r²SCAN gives Pd5Cu2Sb (Fmmm) a length of lattice vector a of 9.225 Å, a b-axis length of 9.232 Å and a cell length c of 11.34 Å. r2SCAN+D3(BJ)-ATM predicts that Br at the S position (site 4 of 8) in trigonal WMo₂VS₈ (No. 156) (1 in 24) has a density of states within about 0.4 eV of the Fermi energy of 0.122 states/eV per atom, a spin polarisation near the Fermi level of -57.42 %, a cell spin magnetic moment of 1.792 μ_B and a largest atomic spin magnetic moment of 0.591 μ_B. vdW-DF-cx predicts that a neutral Au vacancy (site 3 of 3) in tetragonal ordered SrAu₂In₀.₅Ga₁.₅ (No. 115) (30-atom cell, from the pure elements) (remark: doubtful: it includes the strain energy of another functional's geometry) has a formation energy E_f of 1.3 eV. HSE06 gives orthorhombic ordered YP₀.₇₅Sb₀.₂₅ (No. 65) (remark: doubtful: it includes the strain energy of another functional's geometry) an enthalpy of formation of -1.7 eV per atom. PET-OMat-S (machine-learned potential) gives the (100) surface plane of orthorhombic V₃W₂Mo₃ (No. 71) (6.1 Å film) a specific surface energy of 3.2 J/m². r2SCAN+SOC predicts that the (11-20) surface plane of rhombohedral LaPt₄CuGa₂ (No. 166) (4.2 Å film) (remark: doubtful) has a density of states within about 0.2 eV of the Fermi energy of 0.503 states/eV per atom. LDA predicts that an atomically thin sheet of monoclinic MgV₂Cl₆ (No. 12) (1 layer) (remark: not the ground state) has a net magnetization of 0.7 μB per atom. r2SCAN+SOC predicts that the (001) surface of Ba3CaMg (Cmcm) (6.2 Å film) has a density of states within about 0.2 eV of the Fermi energy of 1.192 states/eV per atom. HSE06 gives I at the Se position (next to 4 Zn) in trigonal HgZn₂SeTe₂ (No. 156) (1 in 6) a substitutional energy of 1.2 eV. optB88-vdW predicts that the (11-20) surface plane of rhombohedral HgAsP (No. 160) (8.7 Å film) (remark: doubtful: it includes the strain energy of another functional's geometry) has a specific surface energy of 0.7 J/m². HSE06 predicts that a (10-10) film of MgY3N (about 8 Å thick ({211} on the underlying cubic axes), with Lu for the outermost Y) has a theoretical electronic band gap of 0.0 eV. rVV10 predicts that rhombohedral BaVO₃ (No. 166) (remark: doubtful: the k-mesh, or the interpolation on it, may be too coarse) has a net magnetization of 0.1 μB per atom. PBEsol predicts that a neutral Ti-on-Ca antisite defect in orthorhombic CaPbTi₂O₆ (No. 38) (40-atom cell, from the pure elements) has a formation energy E_f of 2.7 eV. Experiment gives MgMoO4 (C2/m) a band gap of 4.97 eV (single crystal, optical absorption edge). mBEEF gives wolframite-type MgMoO₄ a theoretical minimum vertical band gap of 3.049 eV. r²SCAN gives the (100) surface plane of orthorhombic NbAu (No. 67) (5.4 Å film) a mean NN distance of 2.787 Å, a separation of the film's two opposite outermost atomic planes of 3.924 Å and a shortest interatomic distance of 2.715 Å. PBEsol+DMFT predicts that orthorhombic Ti₃In (No. 59) has a theoretical electronic band gap of 0.0 eV.